Simulation summary

SnO2 (tin(IV) oxide) (space group P6422, no. 181) | DFT (PBEsol) | volume per atom 23 Å3/atom; vs expt.: SnO2 (P42/mnm): volume = 11.92 Å³/atom (diffraction)
intermetallic AuGaBi2 (space group P3m1, no. 156) | DFT (PBE) | volume per atom 33 Å3/atom
FeTeO4 (space group Cmmm, no. 65) | DFT (PBEsol) (remark: not the ground state) | volume per atom 11 Å3/atom
C15 Be2Ta, P = 9 GPa | DFT (PBEsol) | volume per atom 11 Å3/atom